Computed values

compound  space group  case  theory  remark  calculated energy gap [eV]  experiment
AlF3  Pm-3m  -  hybrid DFT (HSE06)  -  10.12  AlF3 (R-3c): band gap 11.0 eV (approximate value)
Ta1 Te4 Tl3  I-43m, cubic  -  hybrid DFT (HSE06)  -  1.94  -
Ba3 Ge2 Po6  R-3c, rhombohedral  -  hybrid DFT (HSE06)  -  1.53  -
Al1 Co1 O3  P2<sub>1</sub>/c, monoclinic  -  hybrid DFT (HSE06)  -  3.81  -
Ga8 Ho3  Immm, orthorhombic  -  r²SCANh  4f levels left out  0.00  -
Mg1 Na1 O4 Sb1  Pbcn, orthorhombic  -  hybrid DFT (HSE06)  -  4.53  -
Bi1 O3 Rh1  Pnma, orthorhombic  -  hybrid DFT (HSE06)  -  1.77  band gap 1.3 eV (powder, diffuse reflectance)
Bi1 F13 O3 Zn7  P2<sub>1</sub>, monoclinic  -  DD-r²SCANH with spin-orbit coupling  -  3.52  -
La2 Mg1 Ni1 O6  R-3, rhombohedral  -  hybrid DFT (HSE06)  -  2.67  -
TaCu3Po4  P-43m  -  hybrid DFT (HSE06)  -  1.35  -
In1 K1 Sb2  P4<sub>2</sub>/mnm, tetragonal  -  hybrid DFT (HSE06)  -  0.86  -
Hf31 O64 Ru1  Cm, monoclinic  -  hybrid DFT (HSE06)  -  2.39  -
O4 Ta1 Tl3  Imm2, orthorhombic  -  hybrid DFT (HSE06)  -  3.34  -
In1 N2 Zr2  P4/nmm, tetragonal  -  HSEsol  -  0.00  -
In15 O24 Zn1  R-3, rhombohedral  -  hybrid DFT (HSE06)  -  0.59  -
CuIn3V4O16  P2/m  -  r²SCAN+U  -  1.15  -
Cu3 Li1 V3  Cmmm, orthorhombic  -  hybrid DFT (HSE06)  -  0.00  -
Cs7 Sb1 Te2  P2<sub>1</sub>/m, monoclinic  -  hybrid DFT (HSE06)  -  1.05  -
ordered Ga<sub>0.5</sub>Al<sub>0.5</sub>As  Pna2<sub>1</sub>, orthorhombic  start: r²SCAN  GW (G0W0@r²SCAN)  -  2.20  -
Cu3TaTe4  P-43m  -  hybrid DFT (HSE06)  -  1.72  -
NdSbO<sub>4</sub> (neodymium orthoantimonate)  C2/c, monoclinic  -  hybrid DFT (HSE06)  4f levels left out  4.01  -
Ag1 Be5 Cu9 Si5 Te20  I-4, tetragonal  -  hybrid DFT (HSE06)  -  1.21  -
Al1 Ge1 Li1 Se4  I-4, tetragonal  start: r²SCAN  GW (G0W0@r²SCAN)  -  3.38  -
LiBC (lithium borocarbide)  P6<sub>3</sub>/mmc, hexagonal  start: r²SCAN  GW (G0W0@r²SCAN)  -  1.71  -
orthorhombic calcium hafnium oxide  -  -  DFT (r2SCAN)  -  5.04  -
Mn2 O6 Sn1  P-31m, trigonal  -  hybrid DFT (HSE06)  -  3.08  -
Ag3 Ge2 Na1 O6  P6<sub>3</sub>/mcm, hexagonal  -  DFT (r2SCAN)  -  0.87  -
Bi8 Ni4 Pb4 Rb1  P2<sub>1</sub>, monoclinic  -  DFT (r2SCAN)  -  0.00  -
Cs1 Cu1 Hf1 S1 Se2  Cmcm, orthorhombic  -  hybrid DFT (HSE06)  -  1.38  -
Bi3 S3 Se1  P2<sub>1</sub>/m, monoclinic  -  r²SCAN+rVV10  -  0.00  -
Hf1 Mg1 N2  P3m1, trigonal  -  DFT (r2SCAN)  -  2.80  -
Be2 In1 N4 P1  I-42m, tetragonal  -  hybrid DFT (HSE06)  -  4.10  -